When the (001) face of W<sub>2</sub>Re (No. 69) (6.6 Å film) is calculated with LDA, the surface energy is 3.75 J/m².
When IrPtNi2Si4 (Pm) is calculated with PBEsol, the lattice constant a is 5.266 Å, the lattice constant b is 3.482 Å and the lattice constant c is 5.787 Å.
We ran LDA on NiCuIn<sub>2</sub> (No. 123) and found that its calculated band gap is 0.00 eV.
When SnGeSb2Te5 (Cm) is calculated with PET-MAD-S 1.6 (machine-learned potential), the energy of formation is -0.11 eV per atom.
When alpha-quartz SiO<sub>2</sub> is calculated with Vashishta (force field), the volume is 12.6 Å³ per atom. In the lab, it shows a volume of 12.58 Å³/atom (diffraction).
When Sn3PbGe4Si4 (Cm) is calculated with MACE-MPA-0 (machine-learned potential), the transverse speed of sound in a polycrystal is 2.137 km/s and the elastic Debye temperature is 239.8 K.
We ran PBE on GaAl4As3Sb2 (R3m) (remark: without LO-TO splitting) and found that its top optical phonon is 359 cm⁻¹.
We ran r2SCAN on La4Mg3Zn (Im-3m) and found that its energy of formation is -0.16 eV per atom.
We ran PBEsol on LiPdAgIn (No. 216) and found that its density of states within about 0.2 eV of the Fermi level is 0.328 states/eV per atom, its mean Fermi velocity is 10.62 10⁵ m/s, its shear modulus (Hill average) is 21.53 GPa, its Young's modulus (Hill average) is 60.20 GPa, its elastic constant C11 is 102.6 GPa and its elastic constant C12 is 96.76 GPa.
When Si-site As (site 1 of 3) in GeSi<sub>5</sub> (No. 119) (1 in 25) is calculated with PBE (remark: doubtful: it includes the strain energy of another functional's geometry), the substitution energy is 0.55 eV.
When Te-site P (next to 3 Ge and 3 Sb) in Ge<sub>2</sub>SbGaTe<sub>5</sub> (No. 156) (20% P) is calculated with rev-vdW-DF2, the lattice constant a is 4.051 Å, the lattice constant c is 16.52 Å, the mean distance from the doped site to its 6 nearest neighbours is 2.766 Å and the change in volume per atom is -8.109 %.
We ran PET-OMat-S (machine-learned potential) on arsenopyrite (FeAsS) and found that its volume is 14.5 Å³ per atom. Experiment gives FeAsS (P21/c) a volume of 14.62 Å³/atom (diffraction).
When a neutral Mg interstitial in Mg<sub>2</sub>SnSiN<sub>4</sub> (No. 82) (32-atom cell, from the pure elements) is calculated with MACE-MPA-0 (machine-learned potential), the defect formation energy is 2.57 eV.
When a two-dimensional structure of Ti<sub>2</sub>Mo<sub>2</sub>TeSe<sub>7</sub> is calculated with PBE (remark: doubtful), the ionization potential is 5.36 eV.
We ran LDA on a sheet of InVSe4 (Pmn21) (1 layer) and found that its density of states within about 0.2 eV of the Fermi level is 0.404 states/eV per atom.
We ran HSE06@PBE on CaCl<sub>2</sub> (No. 166) and found that its calculated smallest direct gap is 6.885 eV. Experiment gives CaCl2 (Pnnm) a band gap of 10.5 eV (single crystal, XPS and quantum yield).